Within LDA, zinc-blende CdTe (space group F-43m) (+1.5% biaxial strain in the (111) plane) is found to have an atomic volume of 33.7 Å³/atom. Experiment gives unstrained CdTe (F-43m) a volume of 34.01 Å³/atom (diffraction).

Within PW91, tetragonal yttrium dicarbide (-1% axial strain in the [001] direction) is found to have an atomic volume of 13.8 Å³/atom. Experiment gives unstrained YC2 (I4/mmm) a volume of 13.95 Å³/atom (diffraction).

tetragonal lanthanum carbide (space group I4/mmm, tetragonal) was studied in r²SCAN, where its atomic volume equals 17.1 Å³/atom. In experiments on LaC2 (I4/mmm), the volume is 16.95 Å³/atom (diffraction).

Within PET-OMat-S (machine-learned potential), sinoite (disilicon dinitride oxide) (+3% axial strain in the [010] direction) is found to have an atomic volume of 12.4 Å³/atom. Measurements on unstrained Si2N2O (Cmc21) find a volume of 11.81 Å³/atom (diffraction).

RhAg (space group P3m1) was studied in r²SCAN, where its atomic volume equals 15.4 Å³/atom.

Within vdW-DF-C09, BaAg2S2 (space group P-3m1, trigonal) is found to have an atomic volume of 23.0 Å³/atom. As measured, it has a volume of 23.97 Å³/atom (diffraction).

purple plague (AuAl2) (space group Fm-3m, cubic) was studied in r²SCAN, where its atomic volume equals 18.2 Å³/atom. When it is measured, the volume is 18.00 Å³/atom (diffraction).

Within PBE, rock-salt NaBr (space group Fm-3m) is found to have an atomic volume of 27.6 Å³/atom. As measured, it has a volume of 26.64 Å³/atom (diffraction).